trigonal AlIn2N3 (P-3m1, No. 164), uniaxial strain ε = -2.4% along [0001]
functional: GGA-PBEsol
bulk modulus: 215 GPa

trigonal AuInPd2 (P-3m1, No. 164), constrained to the AuAg2In lattice
functional: GGA-PBEsol
bulk modulus: 84 GPa

tetragonal Al2RhRu (P4/mmm, No. 123), 1/1 superlattice
functional: GGA-PBEsol
bulk modulus: 216 GPa

zinc-blende BP (F-43m), +0.8% uniaxial strain along [001]
functional: GGA-PBEsol
bulk modulus: 166 GPa
experiment: unstrained BP (F-43m): bulk modulus 175 GPa (polycrystal, 298 K)

rhombohedral As3Na (R-3m, No. 166)
functional: PET-MAD-S 1.6 (machine-learned potential)
remark: doubtful: the cell is unstable against strain in DFT
bulk modulus: 11 GPa

antifluorite dirhodium phosphide
functional: GGA-PBEsol
bulk modulus: 256 GPa

cubic HfPbPd (F-43m, No. 216)
functional: PET-OMAD-S (machine-learned potential)
bulk modulus: 112 GPa

trigonal AlInP2 (P3m1, No. 156)
functional: GGA-PBEsol
bulk modulus: 76 GPa

trigonal AlN3ScY (P3m1, No. 156)
functional: PET-OMat-S+D3(BJ) (machine-learned potential)
bulk modulus: 199 GPa

columbium, at p = 1.5 GPa
functional: GGA-PBEsol
bulk modulus: 186 GPa
experiment: Nb (bcc, Im-3m) at ambient pressure: bulk modulus 169 GPa

tetragonal InRbTe2 (I4/mcm, No. 140)
functional: GGA-PBEsol
bulk modulus: 18 GPa

carobbiite (potassium fluoride)
functional: DFT-LDA
bulk modulus: 44 GPa
experiment: bulk modulus 30.5 GPa (NaCl structure, 298 K, adiabatic)

rhombohedral Ba2BrCuO2 (R-3m, No. 166)
functional: GGA-PBEsol
bulk modulus: 46 GPa

hcp scandium (P63/mmc, No. 194)
functional: GGA-PBEsol
bulk modulus: 58 GPa
experiment: bulk modulus 57 GPa (293 K, adiabatic)

hexagonal beryllium (P63/mmc, No. 194), at p = 6 GPa
functional: GGA-PBEsol
bulk modulus: 144 GPa
experiment: Be (P63/mmc) at ambient pressure: bulk modulus 112 GPa (polycrystal, 298 K)

SrCa3 (Pm-3m)
functional: PET-OMAD-S (machine-learned potential)
bulk modulus: 16 GPa

trigonal Cd2MgS3 (P3m1, No. 156)
functional: PET-OMAD-S (machine-learned potential)
bulk modulus: 58 GPa

beta-trilithium antimonide
functional: GGA-PBEsol
bulk modulus: 34 GPa

zinc-blende ZnO
functional: GGA-PBEsol
bulk modulus: 147 GPa
experiment: ZnO (wurtzite, P63mc): bulk modulus 143.58 GPa (single crystal, 293 K, adiabatic, Hill average, ultrasonic pulse)

cubic Hf3Ni4Sn4Zr (P-43m, No. 215)
functional: GGA-PBEsol
bulk modulus: 139 GPa

cubic As3La4P (Pm-3m, No. 221)
functional: DFT-LDA
bulk modulus: 77 GPa

trigonal Al2PSb (P3m1, No. 156)
functional: GGA-PBEsol
bulk modulus: 65 GPa

Ruddlesden-Popper dibarium stannate (I4/mmm, No. 139)
functional: GGA-PBEsol
bulk modulus: 110 GPa

trigonal GaN2Sc (P3m1, No. 156), (0001) plane strained biaxially by +1%
functional: GGA-PBEsol
bulk modulus: 149 GPa

Ti2CuAl (P4/mmm)
functional: GGA-PBEsol
bulk modulus: 131 GPa

ε-titanium(II) hydride
functional: PET-OMAD-S (machine-learned potential)
bulk modulus: 139 GPa
experiment: bulk modulus 142 GPa (powder, synchrotron X-ray diffraction to 90 GPa)

monoclinic CaCd4P4Sr (C2/m, No. 12)
functional: PET-OMAD-S (machine-learned potential)
bulk modulus: 56 GPa

B2 ZrRu (Pm-3m)
functional: GGA-PBEsol
bulk modulus: 199 GPa

iridium, at p = 8 GPa
functional: PET-OMAD-S (machine-learned potential)
bulk modulus: 419 GPa
experiment: Ir (Fm-3m) at ambient pressure: bulk modulus 365.79 GPa (298 K)

monoclinic Al3N4Sc (Cm, No. 8)
functional: GGA-PBEsol
bulk modulus: 180 GPa

rock-salt calcium monotelluride
functional: PET-OMAD-S (machine-learned potential)
bulk modulus: 42 GPa
experiment: bulk modulus 42 GPa (powder)

cubic Hg3Te4Zn (P-43m, No. 215)
functional: GGA-PBEsol
bulk modulus: 44 GPa